{"compound": "Sc5SiSe2S2", "space_group": "C2/m", "method": "PET-MAD-S 1.6 (machine-learned potential)", "aggregate shear-wave velocity V_S [km/s]": 3.770, "Debye temperature from elastic constants [K]": 462.1}
{"compound": "monoclinic Al₇As₇InP", "space_group": "Cm", "system": "neutral H in an interstitial position (Hᵢ), supercell size: 32 atoms", "method": "optB88-vdW", "calculated largest energy gap near the Fermi level [eV]": 1.154, "calculated E_gap (HOMO-LUMO) [eV]": 0.000}
{"compound": "tetragonal CSi₇", "space_group": "I4̄2m", "system": "(100) face, 5.2 Å thick layer", "method": "HISS", "calculated lowest direct bandgap [eV]": 0.664}
{"compound": "monoclinic Ag₂GeHgS₂Se₂", "space_group": "C2", "system": "Ga at the Hg position (GaHg), 1-in-4 replacement", "method": "r²SCAN", "unit-cell edge length a [angstrom]": 13.22, "b lattice parameter [angstrom]": 5.708, "lattice parameter c [angstrom]": 5.736, "mean dopant–neighbour distance over the 4 closest atoms [angstrom]": 2.420, "lattice volume change on a per-atom basis [%]": -0.644}
{"compound": "tetragonal manganese disilicide", "space_group": "I4/mmm", "method": "GGA-PBEsol", "lowest ω_opt(Γ) (< 0 if imaginary) [cm⁻¹]": 281.0}
{"compound": "hexagonal GaMg₂", "space_group": "P6₃/mmc", "system": "Li at the Mg position (LiMg), 1-in-36 replacement", "method": "r²SCAN", "electronic density of states near the Fermi level (within about 0.4 eV) [states/eV per atom]": 0.385}
{"compound": "monoclinic HfPt₂Se₃Te₃", "space_group": "Cm", "method": "r²SCAN", "remark": "doubtful: it includes the strain energy of another functional's geometry", "formation enthalpy [eV/atom]": -0.71}
{"compound": "tetragonal NbNi", "space_group": "P4/mmm", "system": "(110) face, 7.6 Å thick layer", "method": "HSE", "work function [eV]": 4.05}
{"compound": "triclinic Co₄FeNi₁₂Pt", "space_group": "P1̄", "method": "EAM (force field)", "Voigt–Reuss–Hill shear modulus [GPa]": 74.48, "aggregate Young's modulus Y (VRH) [GPa]": 196.7, "Γ-point frequency of the computational cell's topmost phonon branch [cm⁻¹]": 315.0, "formation energy referenced to the C2/m phases of Co₂FeNi₆ and Co₂PtNi₆ [meV/atom]": -2.410, "ν_H": 0.320, "polycrystalline longitudinal sound velocity [km/s]": 5.325}
{"compound": "TiCo2Si", "space_group": "Fm-3m", "method": "r²SCAN", "unit-cell edge length a [angstrom]": 5.714, "density [g/cc]": 6.901, "mean nearest-neighbor separation [angstrom]": 2.474, "smallest interatomic separation [angstrom]": 2.474, "measured": "a = 5.743 Å"}
{"compound": "CaMg5Y4", "space_group": "P4/mmm", "system": "neutral Y-on-Mg antisite (site 2 of 3), 40-atom cell", "method": "r2SCAN+D3(BJ)", "electronic density of states near the Fermi level (within about 0.4 eV) [states/eV per atom]": 0.971}
{"compound": "hexagonal Ge₃HfLa", "space_group": "P6₃/mmc", "system": "neutral vacancy on the Hf sublattice (VHf), supercell size: 30 atoms", "method": "GGA-PBEsol", "electronic density of states near the Fermi level (within about 0.4 eV) [states/eV per atom]": 0.405}
{"compound": "rhombohedral CdSe₄Sn₃", "space_group": "R3̄m", "system": "neutral Cu in an interstitial position (Cuᵢ), supercell size: 32 atoms, reference: pure elements", "method": "GGA-PBEsol", "defect formation enthalpy ΔH_f [eV]": 0.89}
{"compound": "rhombohedral Mo₂W₅", "space_group": "R3̄m", "system": "neutral W antisite on the Mo site (WMo), 28-atom supercell, W-rich conditions", "method": "GGA-PBEsol", "defect formation enthalpy ΔH_f [eV]": -0.01}
{"compound": "monoclinic CHf₄N₃", "space_group": "C2/m", "system": "neutral vacancy on the Hf sublattice (VHf) (site 4 of 4), supercell size: 48 atoms, reference: pure elements", "method": "PET-OMAD-S (machine-learned potential)", "defect formation enthalpy ΔH_f [eV]": 5.81}
{"compound": "tetragonal NNi₂Si₂Sr", "space_group": "I4/mmm", "system": "neutral vacancy on the Ni sublattice (VNi), supercell size: 30 atoms, reference: pure elements", "method": "GGA-PBEsol", "defect formation enthalpy ΔH_f [eV]": 2.08}
{"compound": "monoclinic Ca₂MnO₆Sb", "space_group": "C2/m", "system": "neutral Mn antisite on the Ca site (MnCa), supercell size: 40 atoms", "method": "r2SCAN+rVV10", "remark": "not the ground state", "cell spin magnetic moment [μ_B]": 21, "largest on-site spin moment [μ_B]": 4.360}
{"compound": "triclinic C₆Nb₄TaTi", "space_group": "P1", "system": "neutral vacancy on the Nb sublattice (VNb) (site 4 of 4), supercell size: 36 atoms, reference: pure elements", "method": "MACE-MPA-0 (machine-learned potential)", "defect formation enthalpy ΔH_f [eV]": 4.93}
{"compound": "Ta4VN5", "space_group": "P-6m2", "system": "neutral O interstitial, 40-atom cell, from the pure elements", "method": "HSE", "remark": "doubtful: it includes the strain energy of another functional's geometry", "defect formation enthalpy ΔH_f [eV]": 5.01}
{"compound": "VRh5", "space_group": "Cmmm", "system": "(010) surface, 16.9 Å film", "method": "r²SCAN", "surface energy per unit area [J/m2]": 2.33}
{"compound": "CaPtPdIn", "space_group": "F-43m", "method": "MACE-MPA-0 (machine-learned potential)", "lowest ω_opt(Γ) (< 0 if imaginary) [cm⁻¹]": 65.35}
{"compound": "monoclinic GaNi₈Pt₂", "space_group": "C2/m", "system": "(110) face, 10.4 Å thick layer", "method": "r²SCAN", "mean nearest-neighbor separation [angstrom]": 2.436, "slab thickness between the outermost nuclei [angstrom]": 9.681, "smallest interatomic separation [angstrom]": 2.324}
{"compound": "rhombohedral AlN₂Ti", "space_group": "R3̄m", "system": "(112̄0) face, 8.7 Å thick layer", "method": "GGA-PBEsol", "electronic density of states near the Fermi level (within about 0.2 eV) [states/eV per atom]": 0.436}
{"compound": "monoclinic C₅Ta₃Zr₂", "space_group": "C2/m", "system": "Ge at the C position (GeC) (site 3 of 3), 1-in-15 replacement", "method": "GGA-PBEsol", "electronic density of states near the Fermi level (within about 0.4 eV) [states/eV per atom]": 0.295}